## tetragonal BaTiO3, at 2 GPa
DFT-HSE06 results
computed direct band gap: 3.551 eV
experiment: BaTiO3 (tetragonal, P4mm) at ambient pressure: smallest direct gap = 3.05 eV (single crystal, 298 K, from k^2 extrapolation, optical absorption edge)

## Rb2ScAgBr6 (Fm-3m), +4.5% biaxial strain in the (111) plane, other dimensions held
DFT-HSE06 results
computed direct band gap: 4.099 eV

## PbZnSeTe (P3m1)
HSE06@PBE results
computed direct band gap: 1.891 eV

## PbZrO3 (Amm2), under biaxial strain of +1% in the (001) plane
HSE06@PBE results
computed direct band gap: 3.946 eV

## MoSSe (P-3m1), +3% axial strain in the [0001] direction
GW (G0W0 from LDA) results
remark: doubtful
computed direct band gap: 2.057 eV

## wadsleyite (Mg2SiO4) (Imma), +1% axial strain in the [001] direction
HSE06@PBE results
computed direct band gap: 6.600 eV
experiment: unstrained Mg2SiO4 (forsterite, olivine, Pnma): band gap = 8.8 eV (approximate)

## alpha-CsCl, under biaxial strain of +1% in the (111) plane
GW (G0W0 from PBE) results
computed direct band gap: 7.810 eV
experiment: unstrained CsCl (Pm-3m): band gap = 8.3 eV

## ordered K0.5Na0.5ZnF3 (Fm-3m), at 12 GPa
HSE03 results
computed direct band gap: 5.725 eV

## GaAl3P3As (Pmm2), on the lattice of InAl3P3As
revPBE results
computed direct band gap: 1.682 eV

## scotlandite (PbSO3)
DFT-PBEsol results
computed direct band gap: 3.273 eV

## B1 LiBr
GW (G0W0 from PBE) results
computed direct band gap: 7.266 eV
experiment: band gap = 7.6 eV (NaCl structure)

## NaAsNF (R3m)
GW (G0W0 from PBE) results
computed direct band gap: 2.982 eV

## InBr, two-dimensional structure
RPBE results
computed direct band gap: 2.567 eV

## PbMg3S2Se2 (Cmmm)
HSE06@PBE results
computed direct band gap: 2.752 eV

## fluorite-type SrF2
GW (G0W0 from PBE) results
computed direct band gap: 10.33 eV

## ordered Ga0.5Al0.5BN2 (Cm)
PBE0@PBE results
computed direct band gap: 6.085 eV

## ordered ZnSe0.8Te0.2 (I-4m2)
DFT-r2SCAN results
computed direct band gap: 1.577 eV

## Sc2In3GaN6 (Cm), +2.4% biaxial strain in the (001) plane
DFT-HSE06 results
computed direct band gap: 2.246 eV

## CaSnO3 (R3m), at 8 GPa
DFT-PBEsol results
computed direct band gap: 3.130 eV

## Ga2AlPAs2 (P3m1)
SCAN results
computed direct band gap: 1.115 eV

## BiScO3 (I4/mcm)
DFT-HSE06 results
computed direct band gap: 2.217 eV

## ordered Al1.5Ga0.5O3 (Cm), (010) plane strained biaxially by +4.5%, remaining dimensions unchanged
HSE06@PBE results
computed direct band gap: 4.892 eV
experiment: Al1.5Ga0.5O3 (alloy, R-3c): band gap = 7.88 eV (film, XPS energy-loss onset)

## Ga3NSe3 (P-62m)
HSE06@PBE results
computed direct band gap: 2.420 eV

## HfZrSi2O8 (I-4m2)
DFT (LDA) results
computed direct band gap: 4.926 eV